First-principles data

r²SCAN gives Ga2B2N3P [Amm2] a calculated band gap of 0.83 eV.
HSE06@PBE gives BaI2 [Pnma] a calculated band gap of 4.11 eV.
LDA (VWN) predicts that Fe4Co3Ni [I4/mmm] (+2.4% biaxial strain in the (100) plane) has a calculated band gap of 0.00 eV.
GLLB-SC predicts that HfSi2N4 [R3m] (-3% biaxial strain in the (11-20) plane) has a calculated band gap of 4.12 eV.
PBE+D3(BJ) predicts that CdMgZn2Te4 [Pmm2] (+3% uniaxial strain along [010]) has a calculated band gap of 1.25 eV.
HSEsol+SOC gives rock-salt RbF a calculated band gap of 7.58 eV. As measured, RbF (Fm-3m) has a band gap of 10.3 eV.
GGA-PBE gives Ti2MoRu [P4/mmm] a calculated band gap of 0.00 eV.
revTPSS gives Ga2AsN [Cm] a calculated band gap of 0.48 eV.